DFT results

| Compound | Symmetry | Case | Functional | Remark | Result | expt. |
|---|---|---|---|---|---|---|
| Ga3AlP3N | Pmm2 | - | PET-OMat-S (machine-learned potential) | - | volume 17.9 Å³ per atom | - |
| AgGaGeS₄ (AGGS) | I4̄ | - | DFT (PBEsol) | - | elastic Debye temperature 260.3 K | - |
| ZrCo3B | Pm-3m | - | DFT (r2SCAN) | - | lattice constant a 3.839 Å; density 8.184 g/cm³; mean distance to the nearest neighbour 2.078 Å | - |
| Co₂Ta₃W | Fmm2 | (001)-plane biaxial strain: +1.5% | hybrid DFT (HSE06) | without LO-TO splitting | highest zone-center phonon frequency 345 cm⁻¹ | - |
| NaInGeO4 | I-4 | - | r2SCAN+rVV10 | - | volume 15.8 Å³ per atom | - |
| AuMoTi₂ | P4/mmm | - | OFR2 | - | volume 16.0 Å³ per atom | - |
| MoPt₄Ta | Pmmm | - | optB86b-vdW | - | calculated band gap 0.00 eV | - |
| Ga3AlPAs3 | Pmm2 | - | MACE-MPA-0 (machine-learned potential) | - | lowest optical phonon at the zone centre (negative if imaginary) 69.82 cm⁻¹ | - |
| AcO₆ScTe | P312 | - | DFT (r2SCAN) | - | lowest optical phonon at the zone centre (negative if imaginary) 94.02 cm⁻¹; mean electronic relative permittivity 3.608; long-wavelength refractive index (mean over directions) 1.899; birefringence (extraordinary less ordinary index) -0.097 | - |
| Ca4H6BrCl | C2/m | +0.75% biaxial strain in the (010) plane | DFT (PBEsol) | without LO-TO splitting | highest zone-center phonon frequency 1115 cm⁻¹ | - |
| La2GaSi2 | P4/mbm | - | PET-OMat-S (machine-learned potential) | - | bulk modulus 56 GPa | - |
| brownmillerite In₂O₅Sr₂ | Ima2 | - | DFT (r2SCAN) | - | lattice constant a 15.86 Å; lattice constant b 6.067 Å; lattice constant c 5.837 Å; density 5.735 g/cm³; mean distance to the nearest neighbour 2.164 Å; shortest distance from O to its first shell of neighbours 2.026 Å | a = 15.84, b = 6.049, c = 5.81 Å (diffraction, on the paper's own axes) |